DFT results

barium copper tantalum selenide (BaCuTaSe4) (P21/m)
functional: r2SCAN+SOC
SOC-induced valence-band spin splitting: 0.00 meV
linear-in-k valence-band spin-splitting parameter: 0.00 eV Å
spin splitting of the conduction band: 0.00 meV
conduction band spin splitting parameter α_c: 0.00 eV Å

europium cobalt phosphide (EuCo2P2) (I4/mmm)
functional: DFT-r2SCAN
calculated electronic band gap: 0.00 eV
observed: band gap 0 eV (a metal, no gap)

La2Cu2Ga intermetallic (Immm)
functional: DFT-r2SCAN
DOS(E_F): 0.95 per eV per atom

Sc6CO5 (C2/m)
functional: DFT-r2SCAN
luminous transmittance of a 10 nm thick film: 80 %
width of the energy range where the principal components of Re ε differ in sign: 0.00 eV
average imaginary part of the interband relative permittivity (800–2500 nm): 18

Sc2VRu3 intermetallic (Cmmm), 99Ru Mössbauer parameters
functional: DFT-r2SCAN
average isomer shift relative to Ru metal: -0.04 mm/s

cesium uranium selenide (CsUSe2) (R-3m)
functional: r2SCAN+rVV10
reflectivity at 450 nm: 19 %
reflectivity at 550 nm: 14 %
reflectivity at 633 nm: 12 %
reflectivity at 650 nm: 11 %

Ca2Ag4Zn3Al intermetallic (P-4m2)
functional: DFT-r2SCAN
average QTAIM atomic volume of Ca: 14.9 Å^3
average QTAIM atomic volume of Ag: 25.5 Å^3
average QTAIM atomic volume of Zn: 18.8 Å^3
average QTAIM atomic volume of Al: 14.3 Å^3

Li2Ni3AsO8 (R-3)
functional: r2SCAN+U
net spin moment: 0.21 μB/atom

yttrium aluminum chloride (YAl3Cl12) (P3112)
functional: r2SCAN+rVV10
formation enthalpy: -2.03 eV atom⁻¹

YFe3Co2 intermetallic (P6/mmm)
functional: DFT-r2SCAN
CIE 1976 lightness: 80
CIELAB red-green coordinate a*: 0.00
b* value: 0.00
chroma in the CIE L*a*b* colour space: 0.00

Ce5ThP6 (C2/m)
functional: DFT-r2SCAN
formation enthalpy: -1.78 eV atom⁻¹

CsCO2N4 (P-1)
functional: DFT-r2SCAN
mean atomic volume: 15.3 A^3/atom
observed: volume 15.01 Å³/atom (153 K, diffraction)

Pt5Cu3 intermetallic (Cmmm)
functional: DFT-r2SCAN
partial DOS of Pt 5d states at E_F per eV and Pt atom: 0.87
partial DOS of Cu 3d states at E_F per eV and Cu atom: 0.29

Ca3MgSi2O8 (P21/c)
functional: r2SCAN shifted to the HSE06 gap
real part of the refractive index at 589 nm with the electric field 13° off the a axis: 1.72
real part of the refractive index for E ∥ b at 589 nm: 1.73
refractive index at 589 nm at 16° to the c axis: 1.74
observed: refractive index 1.7 (merwinite, at 589 nm)

Mg5PtAg4 intermetallic (P4/mmm)
functional: DFT-r2SCAN
mean atomic volume: 17.5 A^3/atom

Y2CoNi3As4 (P-4m2)
functional: DFT-r2SCAN
d ln M/d ln V: 1.16
bulk modulus: 131 GPa